Calculated properties

## hexagonal GaSnO2 (space group P63/mmc)
r2SCAN+rVV10 results
volume: 13 Å³ per atom

## orthorhombic La2CoSb3 (space group Ibca)
r2SCAN+rVV10 results
volume: 28 Å³ per atom

## Ca2La2O5 (space group Cmcm)
DFT-r2SCAN results
volume: 16 Å³ per atom

## orthorhombic MgRu2Se5 (space group Cmc21)
r2SCAN+rVV10 results
volume: 19 Å³ per atom

## tetragonal PdNbO4 (space group I41md)
DFT-r2SCAN results
volume: 12 Å³ per atom

## monoclinic PtTiF7 (space group P2/c)
r2SCAN+rVV10 results
volume: 13 Å³ per atom

## trigonal Sn5Te4 (space group P3m1)
r2SCAN+rVV10 results
volume: 32 Å³ per atom

## tetragonal ZnP2S6 (space group I-42d)
DFT-r2SCAN results
volume: 23 Å³ per atom

## Ru3H (space group P6322)
DFT-r2SCAN results
volume: 11 Å³ per atom

## orthorhombic Mo4N3 (space group Imm2), nonmagnetic calculation
DFT-r2SCAN results
volume: 11 Å³ per atom

## NbP2Se7 (space group Pbam)
r2SCAN+rVV10 results
volume: 25 Å³ per atom

## BiCrBPTe6 (space group P1)
DFT-r2SCAN results
volume: 31 Å³ per atom

## Al2WN4 (space group Cc)
DFT-r2SCAN results
volume: 13 Å³ per atom

## cubic Zr4Os8Si3B (space group Pm-3m)
DFT-r2SCAN results
volume: 15 Å³ per atom

## YAu3P2 (space group P21/m)
r2SCAN+rVV10 results
volume: 18 Å³ per atom

## triclinic Ag2ScRuO5 (space group P1)
DFT-r2SCAN results
volume: 14 Å³ per atom

## Sc2MnAlBi (space group Cmcm)
r2SCAN+rVV10 results
volume: 21 Å³ per atom

## monoclinic Mn7Se8 (space group C2/m)
DFT-PBEsol results
volume: 18 Å³ per atom

## tetragonal Mn3Au (space group P4/mmm)
DFT-r2SCAN results
volume: 15 Å³ per atom

## K2MnO4 (space group Pnma)
r2SCAN+U results
volume: 16 Å³ per atom
experimental value: volume = 16.65 Å³/atom (diffraction)

## tetragonal Au2MoS4 (space group I-4)
r2SCAN+rVV10 results
volume: 24 Å³ per atom

## rhombohedral LiGe (space group R-3m)
DFT-r2SCAN results
volume: 18 Å³ per atom
experimental value: LiGe (I41/a): volume = 17.23 Å³/atom (293 K, diffraction)

## rhombohedral CoTiMoS6 (space group R-3m)
r2SCAN+rVV10 results
volume: 18 Å³ per atom

## tetragonal BaCdO2 (space group I-42d)
DFT-r2SCAN results
volume: 18 Å³ per atom
experimental value: BaCdO2 (Pnma): volume = 16.86 Å³/atom (diffraction)

## monoclinic La2ZnNiS6 (space group Pc)
r2SCAN+rVV10 results
volume: 21 Å³ per atom

## trigonal V2Ru3Si (space group P-3m1)
DFT-r2SCAN results
volume: 13 Å³ per atom

## Mg2TaO4 (space group C2221)
DFT-r2SCAN results
volume: 11 Å³ per atom

## Y2Si3 (space group Pnma)
DFT-r2SCAN results
volume: 21 Å³ per atom

## Ti2Se (space group Pnma)
DFT-r2SCAN results
volume: 16 Å³ per atom
experimental value: Ti2Se (Pnnm): volume = 16.46 Å³/atom (diffraction)

## trigonal AuGaSiF6 (space group P3)
DFT-r2SCAN results
volume: 15 Å³ per atom

## triclinic Au2O3Se3S (space group P-1)
r2SCAN+rVV10 results
volume: 19 Å³ per atom

## rhombohedral AlV8N9 (space group R-3m)
DFT-r2SCAN results
volume: 8 Å³ per atom